Calculated properties

crystal	symmetry	method	result	lab value
Mg8GeSi3O16	P-4m2	r2SCAN	density 3.78 g/cm³; energy above competing phases 43 meV/atom; cohesive energy 5.66 eV/atom	-
RuIrTeO6	P2_1	r²SCAN+rVV10	density 8.08 g/cm³; energy above competing phases 34 meV/atom; cohesive energy 4.85 eV/atom; states at Fermi level 0.15 per eV per atom	-
BiAsS3	P1	r²SCAN+rVV10	calculated band gap 1.5 eV	-
NaGaSe2	I4/mcm	r²SCAN+rVV10	volume 23 Å³/atom	-
CuSc2TaN4	Pbcn	r2SCAN	volume 12 Å³/atom	-
CuIrO3	P2/m	r2SCAN	volume 11 Å³/atom	-
rhombohedral Bi2Te3	R-3m	r²SCAN+rVV10	bulk modulus 29 GPa	bulk modulus = 32.5 GPa (alpha, rhombohedral tetradymite)
Ni2GaAlS5	P6_3mc	r²SCAN+rVV10	net moment 0.0 μB/atom	-